SiGe (space group P-6m2); r2SCAN; volume per atom: 21.3 Å³ per atom
lithium superoxide (space group #14); WC (remark: doubtful: it relaxed to a cell whose proportions differ from the given one's by over 8%); volume per atom: 9.6 Å³ per atom [experiment: LiO2 (Fm-3m): volume 8.59 Å³/atom (diffraction)]
Po3TeCl4 (space group #8); r²SCAN+D3(BJ)-ATM; volume per atom: 31.2 Å³ per atom
magnesium cadmium mercury telluride MgCdHg3Te5 (space group #160); PBEsol; volume per atom: 34.2 Å³ per atom
lanthanum diselenide (space group #71); optB88-vdW; volume per atom: 29.7 Å³ per atom
hafnium indium gallium nitride Hf4InGaN2 (space group #187); LDA; volume per atom: 15.4 Å³ per atom
cesium potassium actinium telluride Cs2KAc3Te6 (space group #12); r2SCAN; volume per atom: 45.4 Å³ per atom
MgLa2GeO6 (space group #148), at 15 GPa; PBEsol; volume per atom: 10.8 Å³ per atom